When Ga₂NAs (No. 156) is calculated with r²SCAN, the density of states N(E) averaged over approximately EF ± 0.4 eV is 0.115 states/eV per atom. When a (010) slab of CrAlB₃ (No. 8) (5.9 Å thick film) is calculated with DFT-LDA (remark: doubtful: it includes the strain energy of another functional's geometry), the surface energy is 2.82 J/m2. When a two-dimensional (2D) nanosheet of niobium diselenide (NbSe₂) (No. 194) (3-layer) is calculated with PBE+D3(BJ), the E_vac − EF is 5.56 eV. As measured, NbSe2 (P63/mmc) has a work function of 5.9 eV. We ran GGA-PBEsol on a (100) film of GeO2 (about 11 Å thick, with S for the outermost O) and found that its calculated Eg is 0.00 eV. We ran MACE-MPA-0+D3(BJ) (machine-learned potential) on the neutral Ga vacancy (site 5 of 5) in Ga₅AlN₃P₃ (No. 156) (relative to the pure elements, supercell of 48 atoms) and found that its E_f is 3.66 eV. We ran WC on a Se dopant on an As site (site 2 of 2) in Al₃NPAs (No. 156) (1 in every 8 substituted) (remark: doubtful: the moment doesn't fit the electron count, so bands are partly filled on this k-mesh) and found that its net spin magnetic moment per cell is 0.773 Bohr magnetons and its largest single-site spin moment (m_max) is 0.109 Bohr magnetons. We ran GGA-PBE on a Ga dopant on a Ni site in nickel oxide (NiO) (No. 166) (1 in every 14 substituted) (remark: doubtful: the moment doesn't fit the electron count, so bands are partly filled on this k-mesh) and found that its net spin magnetic moment per cell is 1.446 Bohr magnetons and its largest single-site spin moment (m_max) is 1.327 Bohr magnetons. When RuNiGeSi (No. 4) is calculated with HSE03, the calculated HOMO-LUMO gap is 0.035 eV. When a (010) slab of ordered Zr₀.₂₅Ti₀.₇₅N (No. 12) (4.6 Å thick film) is calculated with GGA-PBE, the density of states N(E) averaged over approximately EF ± 0.2 eV is 0.508 states/eV per atom. We ran SevenNet-l3i5 (machine-learned potential) on HfSiC2 (R3m) (remark: without LO-TO splitting) and found that its top zone-centre optical mode is 800 cm⁻¹. When Sc2Zn2AlInO8 (Cm) is calculated with GGA-PBEsol, the conduction-band effective mass is 0.28 m_0. We ran BLYP on a (110) slab of niobium nitride (NbN) (No. 109) (6.1 Å thick film) and found that its E_vac − E_CBM is 2.15 eV. We ran MACE-MPA-0 (machine-learned potential) on an In dopant on a W site in NbWSe₂Te₂ (No. 156) (1 in every 4 substituted) (remark: doubtful: it includes the strain energy of another functional's geometry) and found that its substitution energy is 1.76 eV. We ran GGA-PBE on a (001) slab of rutile vanadium dioxide (4.3 Å thick film) and found that its density of states N(E) averaged over approximately EF ± 0.2 eV is 0.353 states/eV per atom, its spin polarization around the Fermi energy is 98.69 % and its largest single-site spin moment (m_max) is 0.824 Bohr magnetons. When a (110) slab of Fe₃CoNi₂ (No. 47) (4.1 Å thick film) is calculated with GGA-PBE, the mean NN distance is 2.373 Å, the film thickness (nucleus to nucleus) is 2.330 Å and the smallest interatomic separation is 2.353 Å. When a (100) slab of PtNiGe₂ (No. 31) (3.6 Å thick film) is calculated with GGA-PBEsol, the surface energy is 1.16 J/m2. We ran r²SCAN+D4 on ordered Zn₀.₅Cd₀.₅Se (No. 115) and found that its B0 is 26 GPa. When a (110) slab of zinc-blende magnesium oxide (11.4 Å thick film) is calculated with r²SCAN, the surface energy is 1.54 J/m2. In experiments on MgO (Fm-3m), the surface energy is 1.2 J/m² (single crystal, solid-vapour). We ran PBE0@PBE on a sheet of GeBiSbTe4 (remark: doubtful: the step to a band edge, which was taken from another method's bands, may not hold here) and found that its calculated widest gap in the density of states around EF is 1.337 eV and its calculated HOMO-LUMO gap is 1.337 eV. We ran r²SCAN on a (010) slab of GeSc₂SeTe₃ (No. 44) (8.6 Å thick film) and found that its E_vac − E_CBM is 4.07 eV. We ran DFT-LDA on a (11-20) slab of GaAlNP (No. 156) (7.0 Å thick film) and found that its E_vac − E_CBM is 4.19 eV. When the neutral Se vacancy in ThSbSe (No. 129) (relative to the pure elements, supercell of 24 atoms) is calculated with MACE-MPA-0 (machine-learned potential), the E_f is 4.21 eV. We ran GGA-PBE on a Bi dopant on a Ti site in ordered Ba₀.₅Sr₀.₅Ti₀.₅Zr₀.₅O₃ (No. 216) (1 in every 4 substituted) (remark: doubtful) and found that its net spin magnetic moment per cell is 0.408 Bohr magnetons and its largest single-site spin moment (m_max) is 0.157 Bohr magnetons. We ran GGA-PBE on a (11-20) slab of FeNi (No. 166) (8.8 Å thick film) and found that its E_vac − EF is 4.29 eV.